{"formula": "Al2Ca3Ge2", "sg": "Immm", "xc": "r2SCAN", "shear modulus [GPa]": 38, "Young's modulus [GPa]": 91}
{"formula": "Al6Ga2Fe", "sg": "P-62m", "case": "pH: 7", "xc": "a Pourbaix diagram (r²SCAN+rVV10, with tabulated energies of ions and oxides)", "driving force to decompose in water at pH 7 and 1.23 V [eV per atom]": 7.03, "share of its atoms other than O and H that dissolve or leave as gas at pH 7 and 1.23 V [%]": 0.00, "volume of the solids with oxygen that it turns into at pH 7 and 1.23 V, over its own": 2.6}
{"formula": "ScGa3N4", "sg": "Cm", "xc": "r2SCAN", "remark": "without LO-TO splitting", "top optical phonon [cm-1]": 700}
{"formula": "InSc2S", "sg": "R-3m", "xc": "r²SCAN+rVV10", "ratio of the second-greatest to the greatest of the three principal plasma energies": 1, "share of sunlight that a flat surface absorbs [%]": 46, "transmittance of daylight through a film 10 nm thick [%]": 28, "plasmonic quality −ε1/ε2 at 633 nm": 0.08, "reflectance at 633 nm [%]": 58, "contrast of the reflectance between polarisations at 633 nm [points]": 5}
{"formula": "GaMg2SbN4", "sg": "Pc", "xc": "a fit to the RPA's screening (on r²SCAN's bands)", "inverse range of the screening [Å⁻¹]": 1.34}
{"formula": "molybdenum borocarbide (Mo2BC)", "sg": "Cmcm", "xc": "r2SCAN", "net moment [μB/atom]": 0.00}
{"formula": "BaLa5Bi6", "sg": "C2/m", "xc": "r²SCAN+rVV10", "volume [Å³/atom]": 37.6}
{"formula": "Ag3P11", "sg": "Cm", "xc": "r2SCAN", "net moment [μB/atom]": 0.00}
{"formula": "ZrCu2Sr2Se5", "sg": "C2/m", "xc": "r²SCAN+rVV10", "energy of formation [eV/atom]": -1.49}
{"formula": "Tm13In2", "sg": "C2/m", "xc": "r²SCAN+rVV10", "remark": "4f moments left out; the magnetic order is undecided", "net moment [μB/atom]": 0.00}
{"formula": "BaKSb", "sg": "P-62m", "xc": "perturbation theory (r²SCAN)", "electronic permittivity, as AMSET was given it": 7.5}
{"formula": "SnInSb", "sg": "Pnma", "xc": "r²SCAN+rVV10", "net moment [μB/atom]": 0.00}
{"formula": "delafossite CuGaO2", "sg": "R-3m", "xc": "r²SCAN+U", "density [g/cm³]": 6.28, "energy above competing phases [meV/atom]": -27, "experimental value": "density 6.034 g/cm³ (X-ray)"}
{"formula": "YNMO (Y2NiMnO6)", "sg": "P21/c", "xc": "r²SCAN+U", "remark": "without scattering by spins", "lattice thermal conductivity along a at 300 K by the Boltzmann equation in r2SCAN+U [W/(m K)]": 7.60, "lattice thermal conductivity along b at 300 K by the Boltzmann equation in r2SCAN+U [W/(m K)]": 7.15, "lattice thermal conductivity along c at 300 K by the Boltzmann equation in r2SCAN+U [W/(m K)]": 7.84, "lattice thermal conductivity in its best direction at 300 K by the Boltzmann equation in r2SCAN+U [W/(m K)]": 8.23, "mean lattice thermal conductivity with one isotope of each element at 300 K by the Boltzmann equation in r2SCAN+U [W/(m K)]": 7.67}
{"formula": "InSr3SbO7", "sg": "I4mm", "xc": "HSE06 with spin-orbit coupling", "spin splitting at the conduction edge in HSE06 [meV]": 0.000, "band gap with spin-orbit coupling in HSE06 [eV]": 1.97, "spin splitting at the valence edge in HSE06 [meV]": 0.000, "Rashba coefficient of the valence edge in HSE06 [eV Å]": 0.02, "Rashba coefficient of the conduction edge in HSE06 [eV Å]": 0.0319, "excess of the least direct gap over the band gap with spin-orbit coupling in HSE06 [eV]": 1.47}
{"formula": "GaMg2CuSe4", "sg": "I-42m", "xc": "an optimally tuned hybrid (PBE-based, with a spin-orbit correction)", "calculated excess of the least direct gap over the band gap, by the optimally tuned hybrid [eV]": 0.00}